First-principles data

baddeleyite-type TiO2 (P21/c, no. 14) by HSE06+D3(BJ)-ATM -> theoretical band gap 3.88 eV; vs experiment: TiO2 (anatase, I41/amd): band gap = 3.3 eV (298 K, stated as direct)
YScTa2O8 (C2, no. 5) by HSE06 -> theoretical band gap 5.41 eV
SrIn2SbP (P63mc, no. 186) by PBEsol -> theoretical band gap 0.18 eV
In3Ga2P2As3 (R3m), (11-20) surface, 6.2 Å film by PBEsol -> theoretical band gap 0.37 eV
Pb2AlNbO6 (P4/mmm, no. 123) by HSE06@PBE -> theoretical band gap 2.39 eV
YAlO3 (R-3c, no. 167) by HSE06 -> theoretical band gap 6.76 eV
Si8Ge6SnC (Cm, no. 8) by PBEsol -> theoretical band gap 0.00 eV
Ge4S3Se5 (C2), (100) surface, 5.1 Å film by LDA -> theoretical band gap 0.72 eV
beta-Si3N4 (0001), 7.3 Å film by PBEsol -> theoretical band gap 1.90 eV; vs experiment: bulk Si3N4 (amorphous): band gap = 5.0 eV (stoichiometric)
BiSi2TaO8 (I-4m2, no. 119) by PBE -> theoretical band gap 1.78 eV
ordered Sn0.2Ge0.8Se0.4Te0.6 (010) (Cm, no. 8), 6.2 Å film by HSE06@PBE -> theoretical band gap 0.81 eV
YSc4Al3N8 (Pm, no. 6) by HSE06 -> theoretical band gap 1.54 eV
TiAl (P-3m1, no. 164) by PBE -> theoretical band gap 0.00 eV; vs experiment: TiAl (P4/mmm): band gap = 0 eV (metallic, no gap)
TaMoCN (11-20) (P-6m2, no. 187), 7.3 Å film by r2SCAN -> theoretical band gap 0.00 eV
TlBi (F-43m), (110) surface, 14.5 Å film by rVV10 -> theoretical band gap 0.00 eV
tetragonal ZrOS (P4/nmm), (100) surface, 7.2 Å film by PBE -> theoretical band gap 1.85 eV
SnGeSeTe (Pmc21), sheet, 2 layers by HSE06@PBE -> theoretical band gap 1.12 eV
TaN (10-10) (P63/mmc, no. 194), 10.2 Å film by r2SCAN+SOC -> theoretical band gap 0.00 eV; vs experiment: bulk TaN (ε, hexagonal, P-62m): band gap = 0 eV (a metal, no gap)
BiNbO4 (Pmn21, no. 31) by PBE -> theoretical band gap 2.17 eV; vs experiment: BiNbO4 (phase not stated): band gap = 3.5 eV
In2GaP3 (010) (Imm2, no. 44), 6.1 Å film by rSCAN -> theoretical band gap 0.90 eV
KLaTi2O6 (Amm2, no. 38) by PBE0 -> theoretical band gap 4.34 eV
Hf3As2S3 (P-62m, no. 189) by PBEsol -> theoretical band gap 0.00 eV
CaZn3O4 (Amm2, no. 38) by HSE06@PBE -> theoretical band gap 2.89 eV
ordered Sc0.5Al0.5N (110) (P4/mmm, no. 123), 4.3 Å film by PBE -> theoretical band gap 1.03 eV